Simulation summary

Formula  Space group  Case  Theory  Remark  V/N [Å3/atom]  measured
Sc2LaAlO6  R3, rhombohedral  -  MACE-MPA-0 (machine-learned potential)  -  12  -
cubic perovskite lithium tantalate  -  -  DFT-PBEsol  -  12  LiTaO3 (R3c): volume 10.57 Å³/atom (293 K, diffraction)
FeTe (iron(II) telluride)  P63/mmc, hexagonal  -  MACE-MPA-0 (machine-learned potential)  not the ground state; doubtful: it relaxed to a cell whose proportions differ from the given one's by over 8%  18  volume 17.67 Å³/atom (diffraction)
SnGeSi4  Cm  +0.8% uniaxial strain along [100]  DFT-PBEsol  -  25  -
alpha-cristobalite silica  P41212, tetragonal  -  DFT-PBEsol  -  15  volume 14.11 Å³/atom (10 K, diffraction)
wurtzite CuI  P63mc  -  PBE+D3(BJ)  -  27  volume 28.51 Å³/atom (diffraction)
Au3NiSn4  P-3m1  -  DFT-PBEsol  -  21  -
Si3P4  P63/m, hexagonal  -  PET-OMat-S (machine-learned potential)  -  22  -
W4Ni3  Fmm2, orthorhombic  -  DFT-PBE  -  14  -
Nb2CN  Pmm2  +2% biaxial strain in the (100) plane  DFT-PBE  -  12  -
Mo2NbN3  P-6, hexagonal  -  SevenNet-0 (machine-learned potential)  -  11  -
B1 yttrium nitride  -  -  MACE-MPA-0 (machine-learned potential)  -  15  volume 14.65 Å³/atom (diffraction)
La2Si3O9  P63/m  -  DFT (LDA)  -  14  -
Na6CdBr8  Fm-3m, cubic  -  PET-OMAD-S (machine-learned potential)  -  28  -
Pb8S6SeTe  R-3m  -1% uniaxial strain along [0001]  PET-OMAD-S (machine-learned potential)  -  27  -
Zr2O3S  Pmm2, orthorhombic  (001) in-plane biaxial strain of -2%  DFT-PBE  -  17  -